DFT results

| Crystal | Space group | System | Theory | Result | experimental value |
|---|---|---|---|---|---|
| Co₄Al₃Fe | Im3̄m | - | DFT (PBE) | a-axis lattice constant 5.709 Å; calculated density 6.649 g/cm^3; mean nearest-neighbor separation 2.472 Å | - |
| D022 titanium trialuminide | - | (001) in-plane biaxial strain of +1.5% | DFT (PBEsol) | a-axis lattice constant 3.878 Å; c-axis length 8.498 Å; calculated density 3.348 g/cm^3; mean nearest-neighbor separation 2.742 Å; minimum first-shell distance around Al 2.742 Å; maximum first-shell bond length around aluminum 2.876 Å | unstrained TiAl3 (D0_22, I4/mmm): a = 3.85, c = 8.59 Å; unstrained TiAl3 (I4/mmm): density 3.3 g/cm³ |
| ZrSnS₄ | P2/m | - | PBE+D3(BJ) | a-axis lattice constant 5.747 Å; unit-cell edge length b 3.642 Å; c-axis length 6.407 Å; calculated density 4.190 g/cm^3; mean nearest-neighbor separation 2.557 Å; β angle of the conventional unit cell 91.97 ° | - |
| RuPdNi₂Ge₄ | Pm | (100) in-plane biaxial strain of +1.5% | DFT (PBE) | a-axis lattice constant 5.638 Å; unit-cell edge length b 3.330 Å; c-axis length 6.401 Å; calculated density 8.502 g/cm^3; mean nearest-neighbor separation 2.439 Å; minimum first-shell distance around Ru 2.395 Å | - |
| D023 zirconium trialuminide | - | - | DFT (PBE) | a-axis lattice constant 4.013 Å; c-axis length 17.35 Å; calculated density 4.092 g/cm^3; mean nearest-neighbor separation 2.839 Å | a = 4.014, c = 17.315 Å (powder X-ray diffraction), density 4.098 g/cm³ (X-ray density) |
| ZnPbSSe | P3m1 | under 1.5 GPa | DFT (r2SCAN) | a-axis lattice constant 4.008 Å; c-axis length 7.845 Å; calculated density 5.836 g/cm^3; mean nearest-neighbor separation 2.485 Å; mean bond length between the Pb site and its 4 nearest neighbours 2.863 Å | - |
| NaLiTaNbO₆ | R3 | (0001) in-plane biaxial strain of -0.75% | DFT (PBEsol) | a-axis lattice constant 5.303 Å; c-axis length 13.83 Å; calculated density 5.912 g/cm^3; mean nearest-neighbor separation 1.970 Å; minimum first-shell distance around Li 2.191 Å; maximum first-shell bond length around lithium 2.197 Å | - |
| Co₆PtNi | P6̄m2 | -1.6% axial strain in the [0001] direction | DFT (PBEsol) | a-axis lattice constant 5.052 Å; c-axis length 3.967 Å; calculated density 11.50 g/cm^3; mean nearest-neighbor separation 2.433 Å; minimum first-shell distance around Pt 2.509 Å; maximum first-shell bond length around platinum 2.526 Å | - |
| zirconium titanate (ZrTiO₄) | P2₁/m | under 6 GPa | DFT (r2SCAN) | a-axis lattice constant 6.202 Å; unit-cell edge length b 3.637 Å; c-axis length 6.293 Å; calculated density 5.297 g/cm^3; mean nearest-neighbor separation 1.907 Å | ZrTiO4 (orthorhombic, Pbcn) at ambient pressure: density 5.15 g/cm³ (theoretical density from unit cell) |
| TaVSi4 | P2 | +3% biaxial strain in the (001) plane | DFT-LDA | a-axis lattice constant 4.748 Å; unit-cell edge length b 13.19 Å; c-axis length 4.621 Å; calculated density 6.891 g/cm^3; mean nearest-neighbor separation 2.546 Å; minimum first-shell distance around Si 2.500 Å | - |
| Ni₂CuSn | Amm2 | - | DFT (PBEsol) | a-axis lattice constant 4.231 Å; unit-cell edge length b 5.269 Å; c-axis length 9.206 Å; calculated density 9.699 g/cm^3; mean nearest-neighbor separation 2.538 Å | - |
| Si3C2Sn | P3m1 | +1.2% biaxial strain in the (0001) plane | DFT (PBE) | a-axis lattice constant 3.554 Å; c-axis length 8.975 Å; calculated density 3.839 g/cm^3; mean nearest-neighbor separation 2.005 Å; minimum first-shell distance around Sn 2.221 Å; maximum first-shell bond length around tin 2.221 Å | - |
| CdCl2-type nickel chloride | - | under 1.5 GPa | PBE+D3(BJ) | a-axis lattice constant 3.422 Å; c-axis length 16.52 Å; calculated density 3.853 g/cm^3; mean nearest-neighbor separation 2.370 Å; minimum first-shell distance around Cl 2.370 Å; maximum first-shell bond length around chlorine 2.370 Å | NiCl2 (R-3m) at ambient pressure: a = 3.47 Å, density 3.55 g/cm³ |
| Zr₃HfO₈ | P4̄m2 | - | DFT (PBEsol) | a-axis lattice constant 3.578 Å; c-axis length 10.33 Å; calculated density 7.285 g/cm^3; mean nearest-neighbor separation 2.072 Å | - |
| cubic calcium titanate | - | - | DFT (PBE) | a-axis lattice constant 3.880 Å; calculated density 3.865 g/cm^3; mean nearest-neighbor separation 2.101 Å | a = 3.85 Å (cubic perovskite, pseudocubic); CaTiO3 (perovskite, Pnma): density 4.03 g/cm³ (293 K) |
| Ta3Nb2VN6 | P-6 | +1% uniaxial strain along [0001] | DFT (PBE) | a-axis lattice constant 5.184 Å; c-axis length 5.817 Å; calculated density 10.59 g/cm^3; mean nearest-neighbor separation 2.076 Å; minimum first-shell distance around N 2.034 Å; maximum first-shell bond length around nitrogen 2.181 Å | - |